Ag₄CaP₂ (Cmmm, no. 65) | r²SCAN | a 4.127 Å | unit cell dimension b 15.11 Å | lattice constant c 4.128 Å
B₂HfNi₂ (I4/mmm, no. 139) | r²SCAN | a 3.406 Å | lattice constant c 8.702 Å
CdHg₂Se₆Zn₃ (Pmm2, no. 25) | r²SCAN | a 4.159 Å | unit cell dimension b 4.162 Å | lattice constant c 17.94 Å | density 6.326 g/cm3 | average nearest-neighbor distance 2.532 Å | average bond length from Se to its 4 closest atoms 2.565 Å
AsC₂SnZr₄ (P6̄m2, no. 187) | r²SCAN | a 3.431 Å | lattice constant c 13.60 Å
C₄Ge₃ (Cm, no. 8) | r²SCAN | a 14.62 Å | unit cell dimension b 2.706 Å | lattice constant c 10.70 Å
GdCoSi3 (I4mm) | GGA-PBEsol | a 4.029 Å | lattice constant c 9.463 Å
BaY2O4 (Cmcm), Cl substituting for O (next to 2 Y), 1 in 16 | r²SCAN | a 3.418 Å | unit cell dimension b 11.36 Å | lattice constant c 11.77 Å | mean dopant–neighbour distance over the 2 closest atoms 2.631 Å | lattice volume change on a per-atom basis 3.294 %
Ga₂InSb₃ (C222₁, no. 20) | GGA-PBEsol | a 7.847 Å | unit cell dimension b 9.364 Å | lattice constant c 7.882 Å | density 7.106 g/cm3 | average nearest-neighbor distance 2.837 Å | minimum distance between any two atoms 2.781 Å
AlInLa (P6̄m2, no. 187) | GGA-PBEsol | a 4.761 Å | lattice constant c 3.855 Å | density 6.159 g/cm3 | average nearest-neighbor distance 2.952 Å | minimum distance between any two atoms 2.749 Å
BaO₆RuTe (P312, no. 149) | HSE | a 5.251 Å | lattice constant c 5.764 Å | density 5.575 g/cm3 | average nearest-neighbor distance 2.025 Å | average bond length from Ba to its 6 closest atoms 2.708 Å
Al₂Ba₂CaP₄ (P1̄, no. 2) | r²SCAN | a 4.028 Å | unit cell dimension b 7.620 Å | lattice constant c 8.082 Å
HLiO₇SrTa₂ (Ama2, no. 40) | r²SCAN | a 5.562 Å | unit cell dimension b 5.532 Å | lattice constant c 18.74 Å [lab value: a = 5.553, b = 5.526, c = 18.777 Å (295 K, neutron powder diffraction, on the paper's own axes)]
MnAl (Pm-3m), Hf substituting for Mn, 1 in 16 | r²SCAN | a 3.061 Å | mean dopant–neighbour distance over the 8 closest atoms 2.751 Å | lattice volume change on a per-atom basis 3.026 %
Al₂Mg₂N₄Sr (Cm, no. 8) | HSE | a 11.62 Å | unit cell dimension b 3.311 Å | lattice constant c 8.157 Å | density 3.704 g/cm3 | average nearest-neighbor distance 2.011 Å | average bond length from Sr to its 6 closest atoms 2.770 Å
9R-barium ruthenium trioxide, Ru-site Cd (site 2 of 2), 1 in 6 | r²SCAN | a 5.796 Å | lattice constant c 22.07 Å | mean dopant–neighbour distance over the 6 closest atoms 2.253 Å | lattice volume change on a per-atom basis 4.010 %
Be17Zr2 (R-3m), Ti substituting for Zr, 1 in 4 | r²SCAN | a 7.472 Å | lattice constant c 10.91 Å | mean dopant–neighbour distance over the 19 closest atoms 2.732 Å | lattice volume change on a per-atom basis -1.619 %
silver(I) tricyanomethanide (Ima2, no. 46) | r²SCAN+rVV10 | a 7.869 Å | unit cell dimension b 9.461 Å | lattice constant c 6.376 Å [lab value: a = 8.008, b = 10.072, c = 6.228 Å (single crystal, 250 K, single-crystal X-ray diffraction, on the paper's own axes)]
ordered Ga₀.₇₅Al₀.₂₅Se₀.₆₂₅S₀.₃₇₅ (P3m1, no. 156), S-site P (site 2 of 3), 1 in 9 | r²SCAN+D3(BJ) | a 3.696 Å | lattice constant c 31.65 Å | mean dopant–neighbour distance over the 3 closest atoms 2.336 Å | lattice volume change on a per-atom basis -0.145 %
γ′-trinickel aluminide (Pm3̄m, no. 221), Ni-site Nb, 1 in 24 | r²SCAN | a 3.556 Å | mean dopant–neighbour distance over the 12 closest atoms 2.577 Å | lattice volume change on a per-atom basis 2.538 %
chalcopyrite-type zinc germanium diphosphide, Zn-site Ga, 1 in 10 | r²SCAN | a 5.445 Å | lattice constant c 10.77 Å | mean dopant–neighbour distance over the 4 closest atoms 2.370 Å | lattice volume change on a per-atom basis 0.263 %
CoFe₂NSn (P4/mmm, no. 123) | r²SCAN | a 3.837 Å | lattice constant c 3.972 Å
delafossite AgInO2 (R-3m), Au substituting for In, 1 in 7 | r²SCAN | a 3.292 Å | lattice constant c 18.97 Å | mean dopant–neighbour distance over the 6 closest atoms 2.220 Å | lattice volume change on a per-atom basis 0.196 %
BiTi₆Zn (P6̄m2, no. 187), Bi-site Pb, 1 in 6 | r²SCAN | a 5.824 Å | lattice constant c 4.742 Å | mean dopant–neighbour distance over the 12 closest atoms 2.914 Å | lattice volume change on a per-atom basis -0.039 %
AlFr₂Sb₂ (C2/c, no. 15), Al-site Cd, 1 in 6 | r²SCAN | a 10.94 Å | unit cell dimension b 15.79 Å | lattice constant c 7.282 Å | mean dopant–neighbour distance over the 4 closest atoms 2.840 Å | lattice volume change on a per-atom basis 1.202 %